First-principles data

At the r²SCAN+D3(BJ) level, a 2D sheet of AlAsSiS (#156) (2-layer stack) shows a cleavage energy of 0.30 J/m2. At the r²SCAN+SOC level, a CuGaGe(110) slab (#216) (t$_{film}$ = 10.2 Å) shows a density of states within about 0.2 eV of the Fermi level of 0.393 states/eV per atom. According to DFT-PBEsol, Zn$_2$Sn$_2$PBi$_3$ (#5) has a mean distance from Bi to its 4 nearest neighbours of 2.818 Å. According to DFT (LDA), a Ga$_3$PAs$_2$(100) slab (#5) (t$_{film}$ = 17.8 Å) (remark: doubtful: it includes the strain energy of another functional's geometry) has a surface energy of 0.88 J/m2. At the DFT-r2SCAN level, a neutral V$_\text{F}$ center in Ba$_2$Fe$_2$OSe$_2$F$_2$ (#139) (supercell size: 36 atoms, reference: pure elements) shows a defect formation energy of 5.36 eV. According to DFT-r2SCAN, a neutral V$_\text{Zn}$ center in Mo$_2$ZnO$_4$ (#2) (42-atom supercell) has a density of states within about 0.4 eV of the Fermi level of 0.300 states/eV per atom. According to DFT-HSE06, a neutral V$_\text{Ni}$ center (11-fold site) in Ni$_8$InSn$_2$ (#71) (33-atom supercell) has a density of states within about 0.4 eV of the Fermi level of 0.511 states/eV per atom. According to DFT-r2SCAN, DyPd2Sn (Fm-3m) has a volume of 19.2 Å³/atom. In experiments on it, the volume is 18.97 Å³/atom (diffraction). According to DFT-PBEsol, KSrBr$_3$ (#63) (remark: without LO-TO splitting) has a top optical phonon of 156 cm-1. According to DFT-r2SCAN, Ga3P2As (P3m1) has a calculated widest gap near the Fermi level of 1.310 eV and a calculated gap between filled and empty levels of 1.310 eV. According to DFT-PBEsol, a MnTiVS$_4$(010) slab (#8) (t$_{film}$ = 6.5 Å) (remark: doubtful) has a net moment of 0.45 μB/atom. According to BEEF-vdW, a TaWN$_2$(110) slab (#36) (t$_{film}$ = 12.2 Å) (remark: doubtful: it includes the strain energy of another functional's geometry) has a surface energy of 2.14 J/m2. According to DFT-HSE06, a Mg$_5$AgSn$_4$(110) slab (#123) (t$_{film}$ = 4.7 Å) (remark: doubtful: it includes the strain energy of another functional's geometry) has a surface energy of 0.53 J/m2. According to WC, an Ir$_\text{Mo}$ center (site 2 of 2) in alpha-NiMoO$_4$ (#12) (1 out of 4) (remark: doubtful: the moment doesn't fit the electron count, so bands are partly filled on this k-mesh) has a net spin moment of the cell of 7.667 μB and a largest spin moment on one atom of 1.496 μB. According to DFT-r2SCAN, a neutral H$_\text{i}$ center in La$_6$Rh$_2$CoPt (#146) (supercell size: 30 atoms, reference: pure elements) has a defect formation energy of -0.70 eV. At the DFT-r2SCAN level, Po$_2$S$_3$O (#224) shows a volume of 21.9 Å³/atom. According to DFT-r2SCAN, a neutral Sb vacancy (site 2 of 5) in In5AlPSb5 (P1) (36-atom cell, from the pure elements) (remark: doubtful: it includes the strain energy of another functional's geometry) has a defect formation energy of 2.93 eV. At the DFT-HSE06 level, the (010) surface of PtNi3 (C2/m) (5.2 Å film) (remark: doubtful: the cells may be in different spin or electronic states, so their differences needn't come from the stated change) shows a density of states within about 0.2 eV of the Fermi level of 0.307 states/eV per atom, a spin polarisation near the Fermi level of -26.66 % and a largest spin moment on one atom of 1.197 μB. According to DFT-r2SCAN, a Sn$_\text{Sb}$ center in Mg$_2$RhCoSb$_2$ (#15) (1 out of 8) has a lattice constant a of 8.554 Å, a lattice constant b of 12.42 Å, a lattice constant c of 6.010 Å, a mean distance from the doped site to its 10 nearest neighbours of 2.887 Å and a change in volume per atom of 0.069 %. At the DFT-PBEsol level, Mo$_5$WGe$_6$Si$_6$ (#38) shows a calculated band gap of 0.00 eV. According to r²SCAN+rVV10, vanadium substituting for Si (site 1 of 2) in two-layer pseudowollastonite (CaSiO$_3$) (1 out of 6) (remark: doubtful) has a calculated widest gap near the Fermi level of 2.467 eV. At the PET-MAD-S 1.6 (machine-learned potential) level, a neutral V$_\text{Zr}$ center in ordered Hf$_{0.75}$Zr$_{0.25}$C (#221) (supercell size: 32 atoms, reference: pure elements) (remark: doubtful: the cell's symmetry or starting geometry may have kept it from a lower structure) shows a defect formation energy of 8.99 eV. At the DFT-r2SCAN level, CsNaCuP (P21/m) shows a shear modulus (Hill average) of 10.16 GPa, a Young's modulus (Hill average) of 26.24 GPa, a Poisson's ratio (Hill average) of 0.292, a longitudinal speed of sound in a polycrystal of 3.084 km/s, a transverse speed of sound in a polycrystal of 1.672 km/s and an elastic Debye temperature of 181.6 K. According to DFT-r2SCAN, NiAu$_2$Zn (#99) has an energy of formation of -0.09 eV/atom.